[GGA-PBEsol] InP (indium(III) phosphide): volume = 25.4 Å³ per atom; vs measured: volume = 25.27 Å³/atom (diffraction)
[GGA-PBEsol] TaNi2Ga [Fm-3m]: volume = 12.9 Å³ per atom; vs measured: volume = 13.05 Å³/atom (diffraction)
[PET-OMAD-S (machine-learned potential)] CaCd2Sb2 [#164]: formation energy = -0.46 eV per atom
[GGA-PBEsol] defect chalcopyrite zinc thiogallate, with the lattice vectors of CdGa2S4: electron effective mass = 0.21 electron masses